According to LDA, Sc3InGa2N6 (space group P3m1) (-2.4% biaxial strain in the (0001) plane) has a computed electronic band gap of 0.76 eV.

According to LDA, Fe4GeSi3 (space group R3) has a length of lattice vector a of 6.239 Å, a lattice constant c of 7.706 Å, a density of 7.292 g/cm^3 and an avg. NN distance r_NN of 2.270 Å.

According to PET-OMat-S (machine-learned potential), YIn3Si2 (space group P6/mmm) has an E_form of 0.17 eV per atom.

Experimentally, SrSi6N8 (Imm2) has a band gap of 3.6 eV (powder, diffuse reflectance edge). At the rSCAN level, SrSi₆N₈ (space group Imm2) shows a computed electronic band gap of 3.70 eV.

When ZrN (Fm-3m) is measured, the Poisson's ratio is 0.25 and the Debye temperature is 515 K (calorimetric). At the PBE level, ZrN (space group P6₃/mmc) shows a C33 of 512.1 GPa, a C44 of 108.3 GPa, a Voigt-Reuss-Hill Poisson ratio ν_VRH of 0.252, a longitudinal wave speed c_L in a polycrystal of 7.789 km s⁻¹, an isotropic aggregate V_S of 4.486 km s⁻¹ and a Debye temperature from elastic wave velocities of 643.8 K.

According to PBE, YPbPSe (space group P4/mmm) (remark: without LO-TO splitting) has a highest Γ-point phonon frequency of 177 cm-1.

At the PBEsol level, CdCu₅O₆ (space group Cm) shows an average DOS within approximately ±0.4 eV of the Fermi level of 0.875 states/eV per atom, a spin polarisation of the electronic states near the Fermi level of -2.21 % and a maximum site-projected spin moment of 0.248 μ_B.

According to PBEsol, a sheet of Hf3VSe8 (-1.6% biaxial strain in its plane) (remark: doubtful) has an avg. NN distance r_NN of 2.562 Å, a thickness t measured between outermost atomic centres of 3.312 Å, a smallest first-neighbour distance of vanadium of 2.515 Å and a longest V–neighbour distance in the first coordination sphere of 2.515 Å.

According to PET-OMat-S (machine-learned potential), GaAlN₂ (space group R3m) (remark: without LO-TO splitting) has a highest Γ-point phonon frequency of 693 cm-1.

At the LDA level, SbTaF8 (space group P2/m) shows a conduction-band effective mass of 1.08 m_0.

According to PBEsol, Mg₃SeTe₂ (space group P3m1) (remark: without LO-TO splitting) has a highest Γ-point phonon frequency of 301 cm-1.

According to PBE+U, Li₈SnO₆ (space group P6₃cm) has a conduction-band effective mass of 0.61 m_0.

According to rSCAN, GeSiO4 (space group C2) (-0.5% uniaxial strain along [001]) has a conduction-band effective mass of 0.61 m_0.

According to PBE, Nb₃AsP₂ (space group Cm) ((001) plane strained biaxially by +4.5%, remaining dimensions unchanged) has an average DOS within approximately ±0.4 eV of the Fermi level of 0.330 states/eV per atom.

According to PBEsol, KLaHfO₄ (space group P4/nmm) has a shear modulus (VRH average) of 43.99 GPa, a Young's modulus (Voigt–Reuss–Hill average) of 114.2 GPa, a C11 of 178.7 GPa, a C12 of 33.01 GPa and a C13 of 74.68 GPa.

At the GFN1-xTB (tight binding) level, Si3C5 (space group P-43m) (-2.25% biaxial strain in the (001) plane, other dimensions held) shows a strain-induced change in total energy of 18.76 meV atom⁻¹ and an average of the two in-plane principal stresses (tension taken as positive) of -14.49 GPa.

According to PBEsol, MgCuH3F (space group Amm2) has an E_form of -0.63 eV per atom.

At the TPSS level, Zr₂VN₃ (space group Immm) shows a net magnetic moment μ of 0.24 μ_B/atom.

At the r2SCAN level, TiNb3C2N2 (space group P-6m2) shows an E_form of -1.08 eV per atom.

As measured, Fe3Si (gupeiite, Fm-3m) has a density of 7.15 g/cm³. At the PBEsol level, Fe₃Si (space group Pm3̄n) shows a density of 7.374 g/cm^3, an avg. NN distance r_NN of 2.290 Å, a length of lattice vector a of 4.450 Å and an avg. NN distance at the Fe site (14 neighbors) of 2.586 Å.

According to PBEsol, Pb₃SnNb₂O₉ (space group P3̄m1) (lattice fixed to that of Ba₃SnNb₂O₉) has a computed lowest direct band-gap energy E_dir of 1.114 eV.

According to PET-OMAD-S (machine-learned potential), Ge₅Si₇ (space group Pmm2) has a volume per atom of 21.0 Å^3/atom.

According to PET-MAD-S 1.6+D3(BJ) (machine-learned potential), AuBiCl4 (space group C2/m) has a volume per atom of 27.7 Å^3/atom.

At the PBE level, HfZr3O8 (space group P-42m) (-1% biaxial strain in the (110) plane) (remark: doubtful) shows an orientationally averaged effective hole mass (harmonic average) of 1.535 m_0.

At the PET-MAD-S 1.6 (machine-learned potential) level, Sc3In2N5 (space group I4/mmm) (+1.5% biaxial strain in the (001) plane) shows a min. optical phonon freq. at Γ (imag. as negative) of 112.4 cm-1.

According to MACE-MPA-0 (machine-learned potential), LiRu₂CuO₆ (space group R32) (remark: without LO-TO splitting) has a highest Γ-point phonon frequency of 627 cm-1.

According to PBEsol, NiFe₂Co (space group I4/mmm) has a net magnetic moment μ of 1.77 μ_B/atom.

At the LDA level, P (space group Cmce) shows an average DOS within approximately ±0.2 eV of the Fermi level of 0.054 states/eV per atom.

At the HSE06 level, a sheet of H₃OF shows an IP of 10.40 eV.

According to GFN1-xTB (tight binding), In₄PAs₃ (space group Cmm2) (remark: without LO-TO splitting) has a highest Γ-point phonon frequency of 332 cm-1.

At the PBE level, Sm₂Co₇B₃ (space group P6/mmm) shows an E_form of -0.34 eV per atom.

At the PBE+D3 level, a sheet of Al2SeS (on the lattice of Ga2SeS) shows an IP of 5.88 eV.